First-principles data

1. tetragonal CdMn4Se5 (I-4): r2SCAN+rVV10 energy above the lowest-energy combination of other phases 23 meV per atom
2. rhombohedral CuSn2P2 (R-3m): rev-vdW-DF2 magnetic moment 0.00 Bohr magnetons per atom
3. MnV2O6 (C2/m): r2SCAN+U magnetic moment 0.00 Bohr magnetons per atom
4. tetragonal BaLaSbO (P4/nmm): r2SCAN+rVV10 V/N 28.7 Å³ per atom
5. orthorhombic SmAlO3 (Pnma): PBE calculated density 6.96 g/cm3, energy above the lowest-energy combination of other phases -5 meV per atom [expt.: density = 7.161 g/cm³ (perovskite, from unit-cell volume)]
6. monoclinic AuVF7 (C2/m): r2SCAN linear response Curie-Weiss temperature from linear response -331 K
7. monoclinic KNbWO6 (Cm): r²SCAN V/N 14.1 Å³ per atom
8. orthorhombic WCr2RuRh6 (Amm2): r²SCAN bulk modulus B 251 GPa
9. cubic Ra2RuH6 (Fm-3m): HSE06 computed band gap 3.11 eV
10. orthorhombic CeIr2B2 (Fddd): the Hubbard-I limit (on PBEsol, with multiplets scaled to measurement) f-ion valence in the Hubbard-I approximation 3, valence-band-to-f charge-transfer energy in the Hubbard-I approximation 3.7 eV
11. rhombohedral Na4Ba3V4O15 (R-3m): r2SCAN+U E_form -2.62 eV atom⁻¹
12. tetragonal WMn2B2 (P4/m): r²SCAN E_form -0.36 eV atom⁻¹
13. tetragonal ZrNi4Al8 (I4/mmm): PBEsol, quasi-harmonic to first order average linear thermal expansion coefficient at 300 K (PBEsol) 11.1 ppm/°C, mean linear CTE (300–1000 K, PBEsol) 12.1 ppm/°C, thermodynamic Gruneisen parameter γth from PBEsol at T = 300 K 1.71, PBEsol temperature derivative of pressure at constant volume at 300 K 4.62 MPa/K
14. orthorhombic CoO2H (Pnnm), no spin: r2SCAN+U V/N 6.8 Å³ per atom [expt.: CoO2H (P63/mmc): volume = 7.77 Å³/atom (diffraction)]
15. monoclinic CrMo3N4 (Pm): r²SCAN computed band gap 0.00 eV
16. monoclinic CuCdBS3 (P21): HSEsol computed band gap 2.99 eV
17. trigonal BeBON (P3m1): PBE computed minimum direct energy gap 7.84 eV
18. orthorhombic MnSO4 (Pnma): r2SCAN+U V/N 12.7 Å³ per atom [expt.: MnSO4 (Cmcm): volume = 12.09 Å³/atom (diffraction)]
19. tetragonal CsNi8Bi8 (P4/m): r2SCAN+rVV10 V/N 23.6 Å³ per atom
20. rhombohedral TlPb3PrTe5 (R3m): r²SCAN V/N 36.6 Å³ per atom
21. tetragonal MgZrIn2 (I4/mmm): r²SCAN V/N 22.0 Å³ per atom
22. orthorhombic LaMn2SiN (Cmcm): r²SCAN maximum magnetic moment on an individual atom 2.96 μ_B, spontaneous magnetization 0.00 T, energy change from FM to the most stable non-FM ordering -189 meV per magnetic atom
23. tetragonal BaLaFe8 (I4/mmm): r²SCAN E_form 0.07 eV atom⁻¹
24. MgMnAl2O6 (R3): r²SCAN computed minimum direct energy gap 2.92 eV